Calculated properties

| Formula | Symmetry | Case | Method | Remark | Result | experiment |
|---|---|---|---|---|---|---|
| zinc yttrium oxide ZnY$_2$O$_4$ | Cmcm | - | MACE-MPA-0 (machine-learned potential) | without LO-TO splitting | highest phonon wavenumber at q = 0 (without LO–TO splitting) 536 1/cm | - |
| zirconium silicide Zr$_2$Si | I4/mcm | - | LDA | - | E$_{form}$ -0.84 eV per atom | formation enthalpy = -210 kJ/mol (298 K) |
| Bi1 Cd2 Li4 Mg2 Sb3 | Fmm2 | - | HSE06 | doubtful: it includes the strain energy of another functional's geometry | E$_{mix}$ (ref. Li$_2$MgCdBi$_2$ and Li$_2$MgCdSb$_2$, both P-4m2) 0.890 meV per atom | - |
| CaHfGeO5 | C2/c | +3% biaxial strain in the (001) plane | r2SCAN | - | cell parameter a 7.034 Å; b-axis lattice constant 9.377 Å; lattice constant c 7.395 Å; ρ$_{calc}$ 5.596 g/cm^3; average nearest-neighbor distance 1.888 Å; minimum first-shell coordination distance d$_{min}$ of Ca 2.259 Å | - |
| TiIr2Ga | Fm-3m | on the lattice of MnIr2Ga | HSE12 | - | DOS within ~0.2 eV of E$_F$ 0.711 states/eV per atom; average Fermi velocity 2.952 10⁵ m/s | - |
| strontium tin sulfide Sr$_6$SnS$_8$ | Fm-3m | in the Ca$_6$SnS$_8$ lattice | LDA | - | computed lowest direct bandgap 0.842 eV | - |
| manganese platinum oxide MnPtO$_3$ | R-3 | - | vdW-DF2 | doubtful: it includes the strain energy of another functional's geometry | E$_{form}$ -1.25 eV per atom | - |
| AlN | Fm-3m | +2.4% biaxial strain in the (001) plane, other dimensions held | WC | - | computed lowest direct bandgap 4.819 eV | AlN (F-43m): smallest direct gap = 5.93 eV (film, spectroscopic ellipsometry) |